compound, space group, case, lab value, method, remark, result
Zn4NiCuGa2, #123, -, -, HSE06 hybrid DFT, -, atomic volume 14 Å^3/atom
InNbO4, #13, -, volume = 11.96 Å³/atom (diffraction), PET-OMat-S (machine-learned potential), -, atomic volume 13 Å^3/atom
Ca6SO2Br6, #162, -, -, SevenNet-l3i5+D3(BJ) (machine-learned potential), -, frequency of the lowest Γ-point optical mode (negative values denote imaginary frequencies) 51.02 1/cm
C4H4N2O3, P-1, at 6 GPa, -, DD-r2SCANH, -, theoretical E_g (direct) 4.783 eV
C5H6N2O4, #2, at a pressure of 1.5 GPa, -, r2SCAN+D3(BJ), doubtful, average electron effective mass 2.64 m₀
Cs2SnF6, #225, -, -, r2SCAN meta-GGA, -, atomic volume 21 Å^3/atom
VRu4Ge3, #139, -, -, DFT-LDA, doubtful: it includes the strain energy of another functional's geometry, formation enthalpy -0.3 eV atom⁻¹
Cs2LiInCl6, Fm-3m, -, -, vdW-DF-cx, -, "Poisson's ratio (Voigt–Reuss–Hill average) 0.240; speed of sound (longitudinal, polycrystalline) 3.586 km s⁻¹; shear sound speed (polycrystalline) 2.096 km s⁻¹; Debye temperature from elastic constants 230.2 K"
Ca3La3As2PS3, #8, -, -, ωB97X, -, theoretical E_g (direct) 6.005 eV
NbPt, #62, in the NbCo lattice, -, DFT (PBEsol), -, Debye temperature from elastic constants 379.2 K
Li8Pb, #139, -, -, HSE12s, -, theoretical band gap 0.0 eV
HfCr6P4, #187, -, -, HSE06 hybrid DFT, -, atomic volume 12 Å^3/atom